1. trigonal ordered Hg₀.₅Zn₀.₅S₀.₅Se₀.₅ (P3m1), -1% biaxial strain in the (11-20) plane: GGA-PBEsol unit cell dimension a 4.005 Å, cell parameter along the c axis 6.717 Å, mass per unit volume 6.637 g/cm3, average distance from each atom to its closest neighbor 2.427 Å, shortest S–X distance (X in the first shell) 2.393 Å, longest S–neighbour distance in the first coordination sphere 2.495 Å
2. matlockite-type SrFCl, +2.4% biaxial strain in the (001) plane: GGA-PBEsol unit cell dimension a 4.190 Å, cell parameter along the c axis 6.741 Å, mass per unit volume 3.987 g/cm3, average distance from each atom to its closest neighbor 2.662 Å, shortest F–X distance (X in the first shell) 2.491 Å, longest F–neighbour distance in the first coordination sphere 2.491 Å; vs experiment: unstrained SrFCl (P4/nmm): a = 4.126, c = 6.958 Å